SevenNet-l3i5 (machine-learned potential) run on orthorhombic KLaHf₂O₆ (Amm2, No. 38) (remark: without LO-TO splitting) finished: ω_max(Γ) = 741 cm⁻¹
MACE-MPA-0 (machine-learned potential) run on Hf3Si3N8 (R3) (remark: without LO-TO splitting) finished: ω_max(Γ) = 783 cm⁻¹
DFT-PBEsol run on trigonal CdZnTe₂ (P3m1, No. 156) (remark: without LO-TO splitting) finished: ω_max(Γ) = 175 cm⁻¹
MACE-MPA-0 (machine-learned potential) run on tetragonal TiTaC₂ (P4/mmm, No. 123), +1% uniaxial strain along [100] (remark: without LO-TO splitting) finished: ω_max(Γ) = 587 cm⁻¹
PET-MAD-S 1.6 (machine-learned potential) run on orthorhombic Tl₃NbS₂Se₂ (Fmm2, No. 42) (remark: without LO-TO splitting) finished: ω_max(Γ) = 420 cm⁻¹
MACE-MPA-0 (machine-learned potential) run on rhombohedral ScInO₃ (R32, No. 155) (remark: without LO-TO splitting) finished: ω_max(Γ) = 590 cm⁻¹
SevenNet-l3i5 (machine-learned potential) run on BiGaO3 (R-3c) (remark: without LO-TO splitting) finished: ω_max(Γ) = 645 cm⁻¹
PET-OMat-S+D3(BJ) (machine-learned potential) run on bromargyrite (AgBr) (remark: without LO-TO splitting) finished: ω_max(Γ) = 89 cm⁻¹; vs observed: highest zone-centre phonon = 79 cm⁻¹ (290 K, far-infrared reflection)
MACE-MPA-0 (machine-learned potential) run on hexagonal Cu₂TeSe (P6̄m2, No. 187), -2% biaxial strain in the (0001) plane (remark: doubtful: it relaxed to a cell whose proportions differ from the given one's by over 8%; without LO-TO splitting) finished: ω_max(Γ) = 139 cm⁻¹
optB88-vdW run on 1T-PtSe₂ (P3̄m1, No. 164), -3% biaxial strain in the (0001) plane, other dimensions held (remark: doubtful: it relaxed to a cell whose proportions differ from the given one's by over 8%; without LO-TO splitting) finished: ω_max(Γ) = 223 cm⁻¹
DFT-r2SCAN run on BN, sheet, +2.4% uniaxial strain along a shortest lattice vector (remark: without LO-TO splitting) finished: ω_max(Γ) = 1340 cm⁻¹
PET-OMAD-S (machine-learned potential) run on W3Mo5N8 (C2/m) (remark: doubtful: the cells may differ in a second way, such as a distortion that only some of them made, so their differences needn't come from the stated change; without LO-TO splitting) finished: ω_max(Γ) = 629 cm⁻¹
GFN1-xTB (tight binding) run on c-TiS₂, at 6 GPa (remark: without LO-TO splitting) finished: ω_max(Γ) = 380 cm⁻¹
DFT (LDA) run on ZnGeN2 (P-6m2) (remark: doubtful: it relaxed to a cell whose proportions differ from the given one's by over 8%; without LO-TO splitting) finished: ω_max(Γ) = 635 cm⁻¹; vs observed: ZnGeN2 (Pna21): highest zone-centre phonon = 785.9 cm⁻¹ (single crystal, polarized micro-Raman)
PET-OMat-S (machine-learned potential) run on SnPb8Si (Cm) (remark: without LO-TO splitting) finished: ω_max(Γ) = 254 cm⁻¹
DFT-PBEsol run on GeSiC2 (P3m1) (remark: without LO-TO splitting) finished: ω_max(Γ) = 798 cm⁻¹
PET-OMAD-S (machine-learned potential) run on monoclinic Ga₄P₂AsSb (Cm, No. 8) (remark: without LO-TO splitting) finished: ω_max(Γ) = 356 cm⁻¹
DFT-PBE run on tetragonal TiO₂ (P4₂/nmc, No. 137) (remark: without LO-TO splitting) finished: ω_max(Γ) = 633 cm⁻¹; vs observed: TiO2 (rutile, P42/mnm): highest zone-centre phonon = 826 cm⁻¹ (single crystal, B2g mode)
MACE-MPA-0 (machine-learned potential) run on trigonal SnGeSi₂S₈ (P3, No. 143) (remark: without LO-TO splitting) finished: ω_max(Γ) = 441 cm⁻¹
PET-MAD-S 1.6+D3(BJ) (machine-learned potential) run on tetragonal Hf₃ZrO₈ (P4̄2m, No. 111), -2.4% biaxial strain in the (001) plane (remark: without LO-TO splitting) finished: ω_max(Γ) = 772 cm⁻¹
DFT (LDA) run on Hg2ZnTe3 (Imm2), +1.5% biaxial strain in the (010) plane (remark: without LO-TO splitting) finished: ω_max(Γ) = 178 cm⁻¹
MACE-MPA-0 (machine-learned potential) run on orthorhombic Li₄Mn₄PAs₃ (Amm2, No. 38) (remark: without LO-TO splitting) finished: ω_max(Γ) = 356 cm⁻¹
r2SCAN+D3(BJ)-ATM run on β-GaAlO₃, +3.6% biaxial strain in the (010) plane (remark: without LO-TO splitting) finished: ω_max(Γ) = 765 cm⁻¹
PET-OMat-S+D3(BJ) (machine-learned potential) run on tetragonal In₂AlPAs₂ (I4̄m2, No. 119) (remark: without LO-TO splitting) finished: ω_max(Γ) = 356 cm⁻¹